Calculated properties

crystal	space group	case	theory	remark	result	experimental value
LuMgSn2	P4/nmm, #129	-	HSE06	-	bulk modulus K 59 GPa	-
Ta3NbSn2Se12	P1	-	LDA	doubtful: it includes the strain energy of another functional's geometry	formation energy from the elements -0.51 eV per atom	-
AlAsSiS	P3m1, #156	-0.5% biaxial strain in the (0001) plane	HSE06+D3	-	onset energy of strong light absorption (abs. coeff. 10/μm) 3.228 eV; reflectance at 589 nm 22.70 %; refractive index n (λ = 589 nm) 2.820; extinction coefficient at 589 nm 0.000; refractive index n (λ = 193 nm) 2.283; extinction coefficient at 193 nm 2.012	-
Bi2O2Se	I4/mmm, #139	-1.5% uniaxial strain along [100]	PBEsol	doubtful: the result may have an error that comes from the set-up or the analysis	electron effective mass m* 0.16 m_e	unstrained Bi2O2Se (I4/mmm): electron mass 0.37 m_e (along c)